Simulation summary

LaRu3Si2 [#191] | optB88-vdW | density of states within about 0.4 eV of the Fermi level: 0.830 states/eV per atom
Hf2Ti3N5 [C2/m] | AM05 | density of states within about 0.4 eV of the Fermi level: 0.387 states/eV per atom
C54 TiSi2 [Fddd], (001) surface, 10.6 Å film | LDA | density of states within about 0.2 eV of the Fermi level: 0.559 states/eV per atom
umangite (Cu3Se2), (100) face, 12.8 Å thick layer | optB88-vdW | work function: 5.65 eV
Sb2SSeTe [#160], neutral interstitial Te, 35-atom supercell, referenced to the pure elements | PBE+D3(BJ) | formation energy: 1.96 eV
Nb2CN [#74], neutral C vacancy defect (site 2 of 2), 32-atom supercell, referenced to the pure elements | GGA-PBEsol | formation energy: -0.02 eV
δ-AuSn [P63/mmc], neutral Au vacancy, 32-atom cell, Au-rich | GGA-PBE | formation energy: 0.63 eV
Ti2CoNiSi2 [#11] | revPBE | density of states within about 0.4 eV of the Fermi level: 0.722 states/eV per atom
C40 NbSi2 [P6222], (0001) surface, 10.9 Å film | LDA | density of states within about 0.2 eV of the Fermi level: 0.754 states/eV per atom
B2Te5 [#87], B-site Ge, substitution level 1/8 | HSE06+D3(BJ) (remark: doubtful) | net spin moment of the cell: 0.251 μB | largest spin moment on one atom: 0.023 μB
Mo2SeTe3 [#156], neutral Mo-on-Te antisite defect (site 3 of 3), 24-atom supercell, referenced to the pure elements | rev-vdW-DF2 | formation energy: 3.99 eV
Ag2Au3Bi [#155] | GGA-PBE | density of states within about 0.4 eV of the Fermi level: 0.259 states/eV per atom | energy of mixing from Au5Bi and Ag5Bi in the R32 structure: -24.76 meV/atom
MnGa4 [Im-3m] | optB88-vdW | density of states within about 0.4 eV of the Fermi level: 0.372 states/eV per atom | largest spin moment on one atom: 1.131 μB; vs lab value: ordered moment = 0.8 μB (cubic PtHg4 type, for Mn, 1.5 K, neutron powder diffraction)
In4AlAs2Sb3 [#8], neutral In vacancy defect (site 3 of 4), 30-atom supercell, referenced to the pure elements | GGA-PBEsol | formation energy: 1.84 eV
indium monoarsenide (InAs), slab cut parallel to the (110) plane, thickness of about 9 Å, with substitution of the outermost As by Sb | PBE+D3(BJ) | ionization energy: 4.43 eV
Zn4Cd4S4Se3Te [Pm] | GGA-PBE | formation energy: -0.64 eV/atom
Ga2AlAsSb2 [#44], (100) face, 6.4 Å thick layer | GGA-PBEsol (remark: doubtful) | work function: 4.72 eV
MnFeNi2 [#47], (110) face, 4.0 Å thick layer | LDA (remark: not the ground state; doubtful: it includes the strain energy of another functional's geometry) | surface energy: 3.12 J/m2
CoCu3Sn4 [#164] | SevenNet-l3i5 (machine-learned potential) (remark: without LO-TO splitting) | highest zone-center phonon frequency: 235 cm-1
V2CN [P4/mmm], B substituting for C, 25% B | r²SCAN | density of states within about 0.4 eV of the Fermi level: 0.591 states/eV per atom
caesium triiodide (CsI3) [#62] | GGA-PBEsol | volume: 46.5 Å³/atom; vs lab value: volume = 47.45 Å³/atom (diffraction)
KO3Cl phase II [R3m], (11-20) surface, 5.7 Å film | r²SCAN | mean distance to the nearest neighbour: 1.736 Å | distance between the film's outermost nuclei: 4.742 Å | shortest distance between two atoms: 1.487 Å
In2Ga3Sb5 [#5], Ga-site Zn (site 2 of 2), substitution level 1/9 | r²SCAN | lattice constant a: 14.05 Å | lattice constant b: 6.287 Å | lattice constant c: 9.945 Å | mean distance from the doped site to its 4 nearest neighbours: 2.631 Å | change in volume per atom: -0.402 %
Ca3MnO4 [C2/m] | MACE-MPA-0+D3(BJ) (machine-learned potential) | volume: 13.1 Å³/atom
MgMnGe [#129], (001) face, 6.4 Å thick layer | GGA-PBEsol | density of states within about 0.2 eV of the Fermi level: 0.669 states/eV per atom | largest spin moment on one atom: 2.249 μB
WMoN [#109] | SevenNet-l3i5 (machine-learned potential) | volume: 12.2 Å³/atom
Cs2TiCl3Br3 [#160], (11-20) face, 3.7 Å thick layer | r2SCAN+rVV10 | surface energy: 0.20 J/m2
orthorhombic copper germanium selenide | GGA-PBE | lattice constant a: 4.052 Å | lattice constant b: 11.88 Å | lattice constant c: 5.600 Å | density: 5.379 g/cm³ | mean distance to the nearest neighbour: 2.422 Å | shortest distance between two atoms: 2.416 Å; vs lab value: a = 5.589, c = 5.485 Å (298 K, on the paper's own axes), density = 5.65 g/cm³
InAl2GaO6 [#146], In-site Sn, substitution level 1/4 | GGA-PBE | substitution energy: 1.53 eV
Sc2BiO4Br [#123], (101) face, 10.8 Å thick layer | GGA-PBE | ionization energy: 5.51 eV
Hf3Zr3N4O6 [#8], neutral Zr vacancy defect (site 3 of 3), 32-atom supercell | GGA-PBE | net spin moment of the cell: 4 μB | largest spin moment on one atom: 0.941 μB
Re3Ni, slab cut parallel to the (0001) plane, roughly 9 angstroms thick | MS2 | density of states within about 0.2 eV of the Fermi level: 0.562 states/eV per atom